First-principles data

r²SCAN+rVV10 gives neutral V_La in sodium lanthanum selenide NaLaSe2 (R-3m) (52-atom cell) a computed largest energy gap near the Fermi level of 2.200 eV and a computed HOMO-LUMO energy gap ΔEHL of 0.169 eV.
HSE gives vanadium at the tungsten position (site 1 of 2) in calcium tungsten oxide Ca3WO6 (R-3) (1 in 4) a computed largest energy gap near the Fermi level of 2.946 eV, a computed HOMO-LUMO energy gap ΔEHL of 0.821 eV, a cell spin magnetic moment of 1 μB and a maximum site-projected spin moment of 0.165 μB. When undoped Ca3WO6 (P21/c) is measured, the band gap is 3.6 eV (powder, diffuse reflectance).
LDA gives Ga4N3P (I-42m) a computed largest energy gap near the Fermi level of 0.784 eV and a computed HOMO-LUMO energy gap ΔEHL of 0.784 eV.
HISS gives neutral V_Na in NaZnSO4F (C2/c) (32-atom cell) a computed largest energy gap near the Fermi level of 7.503 eV, a computed HOMO-LUMO energy gap ΔEHL of 0.031 eV, a cell spin magnetic moment of 1 μB and a maximum site-projected spin moment of 0.150 μB.
TASK gives davemaoite (CaSiO3) (Pm-3m) a computed largest energy gap near the Fermi level of 6.511 eV and a computed HOMO-LUMO energy gap ΔEHL of 6.511 eV.
r²SCAN+rVV10 predicts that neutral Ge_Si in Al2GeSiO7 (Cc) (44-atom cell) (remark: doubtful: the cell isn't fully relaxed) has a computed largest energy gap near the Fermi level of 5.022 eV and a computed HOMO-LUMO energy gap ΔEHL of 5.022 eV.
r²SCAN0 predicts that neutral V_S (site 1 of 8) in titanium tin platinum sulfide Ti2SnPtS8 (P3m1) (36-atom cell) has a computed largest energy gap near the Fermi level of 1.159 eV and a computed HOMO-LUMO energy gap ΔEHL of 0.000 eV.
AM05 gives Y substituting for Ba in tetragonal BaTiO3 (P4mm) (1 in 8) a computed largest energy gap near the Fermi level of 2.018 eV and a computed HOMO-LUMO energy gap ΔEHL of 0.000 eV. In experiments on undoped BaTiO3 (tetragonal, P4mm), the band gap is 3.2 eV.